DFT results

Crystal, Symmetry, Case, Theory, Remark, Result, lab value
NaCl-type indium arsenide, -, -, PBE+D3(BJ), doubtful: it includes the strain energy of another functional's geometry, energy difference ΔE with respect to the zincblende phase 116.0 meV atom⁻¹, -
V2Al, P4_2/mnm, under biaxial strain of -2.4% in the (001) plane, PBE, -, strain along the (001) plane normal 1.981 %, -
HfSiO4 (hafnium silicate), F-43m, -, PBE, -, mean atomic volume 23.3 Å³ per atom, HfSiO4 (I41/amd): volume = 10.73 Å³/atom (diffraction)
BAs (boron arsenide), P6_3/mmc, under biaxial strain of -3% in the (0001) plane, GFN1-xTB (tight binding), -, lowest zone-center optical phonon frequency (negative if imaginary) -277.9 cm^-1, -